lambda-MnO2, neutral vacancy on the manganese sublattice, supercell of 24 atoms
functional: r2SCANh
remark: not the ground state
computed widest band gap in the vicinity of the Fermi level: 1.086 eV
computed HOMO-LUMO gap: 0.592 eV
total spin magnetic moment of the cell: 17 Bohr magnetons
largest single-site spin moment (m_max): 2.785 Bohr magnetons
experiment: undoped MnO2 (β, P42/mnm): band gap = 0.26 eV

orthorhombic CdGeO4Zn in Imma, indium on the zinc site, sublattice concentration 1/4
functional: HSE
computed widest band gap in the vicinity of the Fermi level: 1.951 eV
computed HOMO-LUMO gap: 0.000 eV

chalcopyrite AgGaSe2 in I-42d, indium on the gallium site, sublattice concentration 1/8
functional: DSH
computed widest band gap in the vicinity of the Fermi level: 1.767 eV
computed HOMO-LUMO gap: 1.767 eV
experiment: undoped AgGaSe2 (I-42d): band gap = 1.7 eV (optical absorption edge)

tetragonal Au2Cs3I in P4/mmm, sulfur on the iodine site, sublattice concentration 1/4
functional: PBEsol+D3
remark: doubtful: the moment doesn't fit the electron count, so bands are partly filled on this k-mesh
computed widest band gap in the vicinity of the Fermi level: 1.438 eV
computed HOMO-LUMO gap: 0.000 eV

chalcopyrite CuGaS2, selenium on the gallium site, x_Se = 10%
functional: HSE
computed widest band gap in the vicinity of the Fermi level: 1.206 eV
computed HOMO-LUMO gap: 0.845 eV
total spin magnetic moment of the cell: 1 Bohr magnetons
largest single-site spin moment (m_max): 0.276 Bohr magnetons
experiment: undoped CuGaS2 (I-42d): band gap = 2.43 eV

orthorhombic As2BaSrZn in Cmc2_1, gallium on the zinc site, sublattice concentration 1/6
functional: r²SCAN
computed widest band gap in the vicinity of the Fermi level: 0.655 eV
computed HOMO-LUMO gap: 0.000 eV

trigonal S6SnTiZr in P3m1, gallium on the titanium site, sublattice concentration 1/4
functional: HSE06+D3(BJ)
computed widest band gap in the vicinity of the Fermi level: 0.488 eV
computed HOMO-LUMO gap: 0.000 eV

orthorhombic O3SnSr in Pnma, sulfur on the oxygen site (5-fold site), sublattice concentration 1/24
functional: r²SCAN
computed widest band gap in the vicinity of the Fermi level: 2.217 eV
computed HOMO-LUMO gap: 2.217 eV
experiment: undoped O3SnSr (Pnma): band gap = 4.0 eV (approximate value)

K3BiO4 in P-1, neutral K vacancy (site 1 of 3), 32-atom cell
functional: HSE
computed widest band gap in the vicinity of the Fermi level: 1.956 eV
computed HOMO-LUMO gap: 1.956 eV
total spin magnetic moment of the cell: 1 Bohr magnetons
largest single-site spin moment (m_max): 0.811 Bohr magnetons

monoclinic ordered CdS0.4Se0.4Te0.2 in Cm, iodine on the tellurium site, sublattice concentration 1/4
functional: r²SCAN
computed widest band gap in the vicinity of the Fermi level: 0.977 eV
computed HOMO-LUMO gap: 0.000 eV

zinc blende HgSe, boron on the mercury site, x_B = 12.5%
functional: r²SCAN
remark: doubtful
computed widest band gap in the vicinity of the Fermi level: 0.359 eV
experiment: undoped HgSe (F-43m): band gap = 0.0 eV (zero-gap material)

cubic HfK2O6Te in Fm-3m, tantalum on the hafnium site, sublattice concentration 1/4
functional: r²SCAN
computed widest band gap in the vicinity of the Fermi level: 2.299 eV
computed HOMO-LUMO gap: 0.000 eV

SbScSe2Te, freestanding sheet
functional: LDA
computed widest band gap in the vicinity of the Fermi level: 0.898 eV
computed HOMO-LUMO gap: 0.898 eV

orthorhombic ordered Mg0.4Cd0.6S0.8Se0.2 in Imm2
functional: HSE
computed widest band gap in the vicinity of the Fermi level: 2.612 eV
computed HOMO-LUMO gap: 2.612 eV

Al6P3AsSb2 in P3m1
functional: EV93
computed widest band gap in the vicinity of the Fermi level: 0.431 eV
computed HOMO-LUMO gap: 0.431 eV

monoclinic Ge3Se4Sn3Te2 in Cm, arsenic on the tellurium site (next to 4 Ge and 2 Sn), x_As = 12.5%
functional: r²SCAN
computed widest band gap in the vicinity of the Fermi level: 0.309 eV
computed HOMO-LUMO gap: 0.000 eV

rhombohedral Cl6LiNa2Sc in R3, neutral vacancy on the scandium sublattice, supercell of 40 atoms
functional: DD-RSH-CAM
remark: doubtful
computed widest band gap in the vicinity of the Fermi level: 4.830 eV

orthorhombic K2LiSb in Cmcm, neutral lithium on the antimony site, supercell of 32 atoms
functional: r2SCAN+rVV10
computed widest band gap in the vicinity of the Fermi level: 0.817 eV
computed HOMO-LUMO gap: 0.000 eV

cubic BeHg3Te4 in P-43m, neutral vacancy on the mercury sublattice, supercell of 32 atoms
functional: HSE
computed widest band gap in the vicinity of the Fermi level: 0.885 eV
computed HOMO-LUMO gap: 0.000 eV

orthorhombic S5SeZn6 in C222
functional: M06-2X
computed widest band gap in the vicinity of the Fermi level: 5.769 eV
computed HOMO-LUMO gap: 5.769 eV

rhombohedral FIrS in R3m
functional: DD-r2SCANH
computed widest band gap in the vicinity of the Fermi level: 2.363 eV
computed HOMO-LUMO gap: 2.363 eV

orthorhombic Cl3K2Tl in Immm, neutral thallium on the potassium site, supercell of 30 atoms
functional: TPSSh
computed widest band gap in the vicinity of the Fermi level: 4.696 eV
computed HOMO-LUMO gap: 4.696 eV

InAlN2 in R3m
functional: WC
computed widest band gap in the vicinity of the Fermi level: 0.665 eV
computed HOMO-LUMO gap: 0.665 eV
experiment: Al0.5In0.5N (alloy, wurtzite, P63mc): optical gap = 2.56 eV (film, sputtered on sapphire, degenerate n-type 10^20-10^21 cm-3, Burstein-Moss shifted)

rhombohedral Cl6Na2SnSr in R3, neutral vacancy on the sodium sublattice (site 1 of 2), supercell of 30 atoms
functional: GGA-PBEsol
computed widest band gap in the vicinity of the Fermi level: 2.885 eV
computed HOMO-LUMO gap: 0.235 eV

triclinic GaPb5STe5 in P1, well-separated dopants
functional: r²SCAN
computed widest band gap in the vicinity of the Fermi level: 0.915 eV
computed HOMO-LUMO gap: 0.915 eV

CoC4N2H4Cl2, freestanding sheet
functional: HSE
remark: doubtful
computed widest band gap in the vicinity of the Fermi level: 3.018 eV
computed HOMO-LUMO gap: 3.018 eV

trigonal Br2GeLa2 in P-3m1, arsenic on the germanium site, sublattice concentration 1/7
functional: HSE06+D3(BJ)
computed widest band gap in the vicinity of the Fermi level: 0.612 eV
computed HOMO-LUMO gap: 0.000 eV

LiNbO3-type NiO3Ti, copper on the nickel site, sublattice concentration 1/8
functional: TPSSh
remark: not the ground state
computed widest band gap in the vicinity of the Fermi level: 1.655 eV
computed HOMO-LUMO gap: 0.000 eV
total spin magnetic moment of the cell: 15 Bohr magnetons
largest single-site spin moment (m_max): 1.639 Bohr magnetons

In2Si2O7 in C2/m, Cu substituting for Si, 1 in 6
functional: HISS
remark: doubtful
computed widest band gap in the vicinity of the Fermi level: 2.242 eV

cubic Au3NaTe4Ti in P-43m, selenium on the tellurium site, x_Se = 12.5%
functional: TPSSh
computed widest band gap in the vicinity of the Fermi level: 1.161 eV
computed HOMO-LUMO gap: 1.161 eV

BZrN2Cl in I-4m2, O substituting for N, 1 in 10
functional: HSE
computed widest band gap in the vicinity of the Fermi level: 3.235 eV
computed HOMO-LUMO gap: 0.000 eV
total spin magnetic moment of the cell: 1 Bohr magnetons
largest single-site spin moment (m_max): 0.164 Bohr magnetons

Br6Cu2Sn, neutral tin on the copper site in a sheet, supercell of 36 atoms
functional: HISS
computed widest band gap in the vicinity of the Fermi level: 2.324 eV
total spin magnetic moment of the cell: 1 Bohr magnetons
largest single-site spin moment (m_max): 0.096 Bohr magnetons